Simulation summary

According to rev-vdW-DF2, Ge3S4Se2 in P3m1 has an average DOS within approximately ±0.2 eV of the Fermi level of 0.131 states/eV per atom. According to AM05, α-VIr in Cmmm (-1.2% uniaxial strain along [010]) has an average DOS within approximately ±0.2 eV of the Fermi level of 0.656 states/eV per atom and an average band velocity magnitude at EF of 2.769 10⁵ m/s. At the PBEsol level, CdHf2 in I4/mmm (in the unit cell of Hf2Sb) shows an average DOS within approximately ±0.2 eV of the Fermi level of 1.023 states/eV per atom, an average band velocity magnitude at EF of 3.604 10⁵ m/s, a direction-averaged Drude plasma frequency of 4.545 eV, a ħω_p,ab of 4.844 eV, a Drude plasma energy ħω_p along the c axis of 3.881 eV and an orientation-averaged ρλ product of 11.34 10⁻¹⁶ Ω m². According to r2SCAN, SnMg6O8 in Fm-3m has a lowest optical phonon frequency at Γ (imaginary shown as negative) of 178.8 cm^-1, a κl,avg (300 K) of 11.54 W/(m·K) and an average lattice thermal conductivity of the isotopically pure crystal at room temperature of 11.82 W/(m·K). According to BLYP, Pt2Nb in Immm (shear strain of +1.5% between the [100] and [001] directions) has an average DOS within approximately ±0.2 eV of the Fermi level of 0.641 states/eV per atom, an average band velocity magnitude at EF of 5.572 10⁵ m/s, an E(ε) − E(0) of 0.741 meV per atom and a tangential stress of 0.924 GPa. At the LDA level, Sc2B3N5 in I-4m2 (at p = 2 GPa) shows an average volume per atom of 8.4 Å^3/atom. According to HSE06, ScGd3O in Pm-3m (at p = 1.5 GPa) (remark: not the ground state) has an average DOS within approximately ±0.2 eV of the Fermi level of 0.496 states/eV per atom, a spin polarization around the Fermi energy of 13.74 % and a maximum local spin moment of 7.261 μB. At the DD-r2SCANH level, Mg2H2O3 in P-3m1 (under uniaxial strain of -1% in the [11-20] direction) shows a computed band gap of 8.12 eV. According to r2SCAN, Ca3N2 in C2/m has a lowest optical phonon frequency at Γ (imaginary shown as negative) of 80.76 cm^-1. At the r2SCAN+D3(BJ) level, Ca2GeI6 in R-3m (on the lattice of Sr2GeI6) shows a computed Eg^dir of 2.357 eV. According to HSE06, Co2WVSb2 in P-4m2 has an E_f of 0.09 eV atom⁻¹. According to PBEsol, CuSn in P6/mmm (remark: without LO-TO splitting) has a top zone-centre optical mode of 200 cm^-1. At the LDA level, In2ScYN4 in P4mm (biaxial ε∥ = -2%, (001) plane) shows a computed band gap of 0.51 eV. At the PET-MAD-S 1.6 (machine-learned potential) level, Cd3BeSe4 in I-42m shows a G_Hill of 21.56 GPa, an E_VRH of 57.16 GPa, a c11 of 73.19 GPa, a c12 of 44.88 GPa, a c13 of 46.22 GPa and a c33 of 71.68 GPa. At the MS2 level, SnZrScN in P6_3mc (in the unit cell of ScTiSnN) shows an average DOS within approximately ±0.2 eV of the Fermi level of 0.351 states/eV per atom. In experiments on Cu3PS4 (Pmn21), a = 7.289, b = 6.334, c = 6.083 Å (single crystal, 296 K, single-crystal XRD, on the paper's own axes). According to r2SCAN, enargite-type Cu3PS4 (biaxial ε∥ = +1.6%, (001) plane) has a cell parameter a of 7.337 angstrom, a lattice constant b of 6.391 angstrom, a cell length c of 5.986 angstrom, a density of 4.139 g/cc, a ⟨dNN⟩ of 2.165 angstrom and a d_min(S–first shell) of 2.087 angstrom.